{"formula": "Hf6CoGa2", "sg": "P-62m", "xc": "r²SCAN", "atomic volume [Å³ per atom]": 19.1}
{"formula": "CsC2N5", "sg": "C2/c", "xc": "r²SCAN", "atomic volume [Å³ per atom]": 17.3}
{"formula": "Cu2Pt3O8", "sg": "P-1", "xc": "r²SCAN", "atomic volume [Å³ per atom]": 11.5}
{"formula": "Na3Ac2PuSe6", "sg": "C2/m", "xc": "r2SCAN+rVV10", "atomic volume [Å³ per atom]": 28.8}
{"formula": "Ta2Ni3Zn", "sg": "P6_3/mmc", "xc": "r²SCAN", "atomic volume [Å³ per atom]": 13.1}
{"formula": "Cs3SmEr2S6", "sg": "C2/m", "xc": "r2SCAN+rVV10", "atomic volume [Å³ per atom]": 28.6}
{"formula": "K3Sc3NpTe8", "sg": "R-3m", "xc": "r2SCAN+rVV10", "atomic volume [Å³ per atom]": 34.3}
{"formula": "C4H8N2O6U", "sg": "C2/c", "experiment": "volume = 10.05 Å³/atom (193 K, diffraction)", "xc": "r2SCAN+rVV10", "atomic volume [Å³ per atom]": 9.7}